First-principles data

crystal & space group & system & functional & remark & result & lab value \\
\hline
orthorhombic PbBi16Mg7O48 & #69 & - & r2SCANh & - & formation energy from the elements -1.30 eV/atom & - \\
CaLaCrMoO6 & Pc & - & r2SCAN+U & - & volumetric mass density 5.87 g/cm³; decomposition energy (negative if stable) 19 meV atom⁻¹ & - \\
α-Ti & #194 & (10-12) facet & r2SCAN & - & workfunction 3.50 eV & Ti (P63/mmc): work function = 4.33 eV \\
BaTbAgS3 & C2/m & - & HSE06 with spin-orbit coupling where it matters, averaged at 300 K, over all directions & without spin-orbit coupling & avg. m_h* at the HSE06 level 0.72 m₀ & - \\